* TaWC₂ [Imm2]: BEEF-vdW volume 11.1 Å³ per atom
* WRu4 [I4/m]: SevenNet-l3i5 (machine-learned potential) volume 14.4 Å³ per atom
* Li₂ScInS₄ [P222₁]: hybrid DFT (HSE06) volume 22.9 Å³ per atom
* Fe₂Pd₃Ni₃ [Pm], biaxially strained by +0.75% in the (001) plane: DFT (PBEsol) volume 12.4 Å³ per atom
* CuNiO2 [I4122], +3% biaxial strain in the (100) plane: DFT (r2SCAN) volume 10.3 Å³ per atom
* Cs₂RuCl₅Br [I4mm], +0.75% axial strain in the [100] direction: DFT (PBEsol) volume 29.5 Å³ per atom
* TiP₂O₆F₂ [P3̄]: r2SCAN+D3(BJ) volume 12.7 Å³ per atom
* MgLaNi₂P₂ [P3̄m1]: SevenNet-l3i5 (machine-learned potential) volume 16.1 Å³ per atom
* Ag₃TaSSe₃ [R3m], biaxially strained by -2% in the (112̄0) plane: DFT (PBEsol) volume 27.3 Å³ per atom
* Ti₇In₄ [R3̄m], +1% axial strain in the [0001] direction: DFT (PBEsol) volume 18.7 Å³ per atom
* Re₃Se₂Te₄ [P6̄m2]: r2SCAN+rVV10 volume 24.9 Å³ per atom
* CaRuPb2O6 [R-3], +4.5% uniaxial strain along [1-100]: DFT (r2SCAN) volume 14.0 Å³ per atom
* ScNi₂Pt₂Au [Imm2], biaxially strained by +0.8% in the (001) plane: DFT (r2SCAN) volume 15.1 Å³ per atom
* MoPt₄Ni₃ [I4/mmm], 1.5 GPa: EAM (force field) volume 13.3 Å³ per atom
* eta-AuSn₄ [Ccce]: PET-MAD-S 1.6 (machine-learned potential) volume 25.6 Å³ per atom [lab value: AuSn4 (Aea2): volume 24.84 Å³/atom (diffraction)]
* Ga₂SeS [R3m], biaxially strained by +1% in the (0001) plane: PET-OMat-S+D3(BJ) (machine-learned potential) volume 23.3 Å³ per atom
* Al5Sb3Te3 [Pmm2], +0.5% biaxial strain in the (001) plane: DFT (r2SCAN) volume 31.3 Å³ per atom
* 4H-SnS2 [P63mc], +2% uniaxial strain along [11-20]: rev-vdW-DF2 volume 23.3 Å³ per atom
* V5CoSi2 [P-4m2]: MACE-MPA-0 (machine-learned potential) volume 12.3 Å³ per atom
* MoSi₃C₄ [Fmm2], Amm2 atomic arrangement: DFT (PBEsol) (remark: doubtful: it relaxed to a cell whose proportions differ from the given one's by over 8%) volume 11.1 Å³ per atom
* TiTa₂RhAl₈ [Pmm2]: DFT (r2SCAN) volume 15.4 Å³ per atom
* CaZrSeO₆ [P312]: BEEF-vdW volume 13.5 Å³ per atom
* OsAs6O12 [R-3]: r2SCAN+D3(BJ) volume 14.2 Å³ per atom
* cubic perovskite SrNbO3 [Pm-3m], -0.8% biaxial strain in the (111) plane: TM volume 13.1 Å³ per atom [lab value: unstrained SrNbO3 (Pnma): volume 13.07 Å³/atom (diffraction)]